Computed values

Crystal	Symmetry	System	Method	Remark	Highest-frequency Γ mode without LO–TO splitting [cm-1]	measured
OsO4	#121	at 6 GPa	r²SCAN+D3(BJ)	without LO-TO splitting	1038	-
Zn4GaGe	#47	-	PET-OMat-S (machine-learned potential)	doubtful: it relaxed to a cell whose proportions differ from the given one's by over 8%; without LO-TO splitting	206	-
AuCN	#160	-	HSE06+D3	without LO-TO splitting	2334	AuCN (P6mm): highest zone-centre phonon = 2236 cm⁻¹ (powder, infrared spectroscopy)
RbAgH2I4	I222	-	HSE06	without LO-TO splitting	650	-
Cu2InSnSb2	R3m	on the lattice of Au2InSnSb2	PET-OMat-S (machine-learned potential)	without LO-TO splitting	96	-
chalcopyrite AgGaS2	-	-1.5% biaxial strain in the (001) plane	PBEsol	without LO-TO splitting	357	unstrained AgGaS2 (I-42d): highest zone-centre phonon = 368 cm⁻¹ (a transverse E mode)
SrNiAuCd	#160	+4.5% biaxial strain in the (11-20) plane	r2SCAN	without LO-TO splitting	197	-
AuHg2GaS4	#121	-	r2SCAN	without LO-TO splitting	324	-